r2SCAN+rVV10 predicts that SrCo2Ga3 [Cmcm] has a density of states within about 0.4 eV of the Fermi level of 0.685 states/eV per atom.

PET-MAD-S 1.6 (machine-learned potential) predicts that Al₂Se₃ [Cm] has a volume of 25 Å³/atom. In experiments on Al2Se3 (Cc), the volume is 24.63 Å³/atom (diffraction).

MACE-MPA-0 (machine-learned potential) predicts that VMnRuZn [F-43m] has an energy of formation of -0.1 eV/atom.

mBEEF gives Bi at the Mo position in MoAl₅ [P6₃22] (1 in 8) (remark: doubtful: it includes the strain energy of another functional's geometry) a substitution energy of 4.7 eV.